Crystal	Symmetry	Case	Method	Calculated E_gap [eV]	lab value
InAl2Sn	Fm-3m	on the lattice of InGa2Sn	HSE06	0.0	-
SnMo5	Cmmm, orthorhombic	-	HSE06	0.0	-
Hg4ZnSSe4	R3m	on the lattice of Cd4ZnSSe4	HSE06	0.2	-
InRb2CsCl6	R3, rhombohedral	-	B3PW91	5.5	-
MoAgNi2	I4/mmm	-	WC	0.0	-
MgPd	R-3m, rhombohedral	-	LDA	0.0	-
InGa2AsS3	Cm, monoclinic	-	TPSSh	1.4	-
Cs2Mg2Au2Se3S	Cm	-	r2SCAN	2.6	-
AlB2P2As	I-4m2, tetragonal	under biaxial strain of +1% in the (001) plane	HSE06	1.4	-
silver aluminum selenide	P4_2/m, tetragonal	-	DD-PBE0+SOC	4.0	AgAlSe2 (I-42d): band gap 2.55 eV
La3Zn2Sn	P4/mmm	on the lattice of La3Zn2Al	PBEsol	0.0	-
Al6Ir2CoNb2Ti	Cmmm, orthorhombic	-	PBEsol	0.0	-
tetragonal Fe2B	I4/mcm	at 8 GPa	HSE12s	0.0	Fe2B (I4/mcm) at ambient pressure: band gap 0 eV (a metal, no gap)
Sn5PbSe6	C2/m, monoclinic	under +3.6% shear between [001] and [010]	HISS	0.0	-
Ni5Zr	Cmmm, orthorhombic	-0.8% uniaxial deformation along [010]	HSE06	0.0	unstrained Ni5Zr (AuBe5 type, F-43m): band gap 0 eV (a metal, no gap)
In4PAs3	P-4m2, tetragonal	-	revM06	1.8	-
TiSi3C4	P3m1, trigonal	+2.4% [0001] uniaxial strain, lateral dimensions fixed	TASK	1.3	-
Zn4CdO2Te3	R3m, rhombohedral	-	HSE06	0.0	-
Rb2MgCdAs2	P-4m2	-	HSEsol	1.0	-
Al3BN2P2	P3m1, trigonal	-	HSE06	0.0	-
cristobalite-type aluminum phosphate	I-4, tetragonal	+2.25% uniaxial deformation along [100]	GLLB-SC	10.3	unstrained AlPO4 (phase not stated): optical gap 8.1 eV
L12 TaRh3	Pm-3m	-3.6% uniaxial strain along [110]	PBEsol	0.0	-
CdSbSe3	R-3	-	mBEEF	1.0	-
Ga5InSb6	R3, rhombohedral	under biaxial strain of +1% in the (0001) plane	r2SCAN0	1.2	-